{"compound": "diaspore (AlO(OH))", "space_group": "Pnma", "method": "LAK", "volume per atom [A^3/atom]": 8, "measured": "volume 7.37 Å³/atom (diffraction)"}
{"compound": "Ti2AlN", "space_group": "P63/mmc", "method": "vdW-DF2", "volume per atom [A^3/atom]": 14}
{"compound": "ScCl3 (scandium chloride)", "space_group": "No. 148", "method": "revPBE", "remark": "it relaxed far from the starting structure", "volume per atom [A^3/atom]": 38, "measured": "volume 26.11 Å³/atom (293 K, diffraction)"}
{"compound": "Ba4Ga4SnSe12", "space_group": "No. 114", "method": "BLYP", "volume per atom [A^3/atom]": 33, "measured": "volume 28.69 Å³/atom (153 K, diffraction)"}
{"compound": "Tl2CeP2S7", "space_group": "P21/c", "method": "PBE+D3", "remark": "D3 may have made this false", "volume per atom [A^3/atom]": 25, "measured": "volume 25.06 Å³/atom (175 K, diffraction)"}
{"compound": "perovskite NaOsO3", "method": "HSE06 hybrid DFT", "volume per atom [A^3/atom]": 11}
{"compound": "rock-salt chromium nitride", "space_group": "No. 225", "method": "optB86b-vdW", "volume per atom [A^3/atom]": 9, "measured": "volume 8.92 Å³/atom (diffraction)"}
{"compound": "spinel tin nitride", "space_group": "No. 227", "method": "DFT (PBEsol)", "volume per atom [A^3/atom]": 13}